crystal & space group & case & theory & remark & result & lab value \\
\hline
YAgSTe & Pmm2 & -2% biaxial strain in the (001) plane & DFT-r2SCAN & - & longest Ag–neighbour distance in the first coordination sphere 2.865 angstrom; out-of-plane strain ε$_{⊥}$ for the (001) orientation 2.072 % & - \\
TiMoRu3Co3 & P4mm & at 2 GPa & DFT-r2SCAN & - & unit-cell parameter a 3.691 angstrom; cell length c 7.394 angstrom; mass per unit volume 10.28 g/cm3; average nearest-neighbor distance 2.549 angstrom; minimum distance from Co to its nearest neighbors 2.503 angstrom; longest Co–neighbour distance in the first coordination sphere 2.610 angstrom & - \\
lead niobium tin oxide Pb$_{2}$NbSnO$_{6}$ & P4/mmm & - & DFT-PBE & doubtful: the k-mesh, or the interpolation on it, may be too coarse & N(E) within ~0.2 eV of E$_{F}$ 0.340 states/eV per atom & - \\
GeSi$_{2}$N$_{4}$ & P2$_{1}$/m & - & DFT-PBE & - & volume 11 Å³ per atom & - \\
GeHf$_{2}$N$_{4}$ & Pm & - & DFT-PBE & - & volume 15 Å³ per atom & - \\
mercury manganese oxide HgMn$_{2}$O$_{4}$ & C2/c & - & DFT-PBE & - & largest atomic spin magnetic moment 3.539 Bohr magnetons & - \\
potassium lead arsenide KPbAs & P4$_{2}$/mmc & - & DFT-PBEsol & - & N(E) within ~0.2 eV of E$_{F}$ 0.580 states/eV per atom & - \\
tetragonal iron telluride & - & - & rev-vdW-DF2 & - & N(E) within ~0.2 eV of E$_{F}$ 0.716 states/eV per atom; Fermi-surface average of v$_{F}$ 2.910 10⁵ m/s; spin polarisation near the Fermi level 15.09 %; largest atomic spin magnetic moment 1.957 Bohr magnetons & ordered moment = 2 μB (for Fe, approximate value, slight excess Fe, neutron diffraction) \\
SiS2 & P21/c & +1.5% biaxial strain in the (100) plane, other dimensions held & PET-OMAD-S+D3(BJ) (machine-learned potential) & - & lowest q = 0 optical phonon frequency ν$_{opt}$ (minus sign if imaginary) 78.47 cm^-1 & - \\
scandium aluminate & R32 & uniaxial strain ε = +2% along [0001] & DFT-PBEsol & - & strain energy E$_{s}$ 3.060 meV per atom; σ$_{uniaxial}$ (tensile > 0) 5.179 GPa & - \\
rutile tungsten dioxide & - & - & DFT-PBE & doubtful & N(E) within ~0.2 eV of E$_{F}$ 0.249 states/eV per atom & - \\
hafnium tin oxide HfSnO$_{4}$ & P2/c & - & DFT-PBEsol & - & conduction-band effective mass 0.44 m₀ & - \\
hafnium zirconium niobium selenide HfZrNbSe$_{6}$ & - & ultrathin sheet, ε$_{biax}$ = -0.75% in plane & revPBE & - & work function Φ 5.0 eV & - \\
Hg2Zn4Se3Te3 & P3m1 & - & DFT-r2SCAN & - & volume 28 Å³ per atom & - \\
ZnGeTi$_{2}$O$_{6}$ & R3 & -1% isotropic strain within the (0001) plane & PET-MAD-S 1.6 (machine-learned potential) & - & strain energy E$_{s}$ 1.620 meV per atom; average in-plane stress (tensile positive) -2.368 GPa & - \\
B1 rubidium bromide & - & - & DFT-PBEsol & - & volume 40 Å³ per atom & volume = 40.65 Å³/atom (diffraction) \\